Compound, Symmetry, Functional, Volume [Å³ per atom], lab value
YThCo3, "Immm, orthorhombic", r²SCAN, 20, -
YTa3N6, P21/c, r²SCAN, 12, -
GeS, "R-3m, rhombohedral", r²SCAN+rVV10, 21, GeS (Pnma): volume = 20.54 Å³/atom (diffraction)
AlWO5, Pc, r²SCAN+rVV10, 11, -